* Ga2AlPAs2 (space group P3m1): GFN1-xTB (tight binding) average volume per atom 22.8 Å3/atom
* In2O3 (indium(III) oxide) (space group C2/m): TM computed smallest valence-to-conduction band gap at the same k-point 0.840 eV [lab value: In2O3 (cubic bixbyite, Ia-3): band gap 2.7 eV (single crystal, photoemission)]
* PtNiGeSi (space group Pmm2), pressurized to 5 GPa: DFT-r2SCAN average DOS within approximately ±0.2 eV of the Fermi level 0.217 states/eV per atom, average vF 6.666 10⁵ m/s
* WP (space group P63/mmc), started as NiAs type: DFT-r2SCAN average DOS within approximately ±0.2 eV of the Fermi level 0.358 states/eV per atom, average vF 7.142 10⁵ m/s, unscreened plasma energy averaged over polarisation directions 6.094 eV, intraband plasma frequency ωp (E ∥ ab) 5.414 eV, Drude plasma energy ħω_p along the c axis 7.265 eV, directionally averaged resistivity–mean free path product 10.39 10⁻¹⁶ Ω m²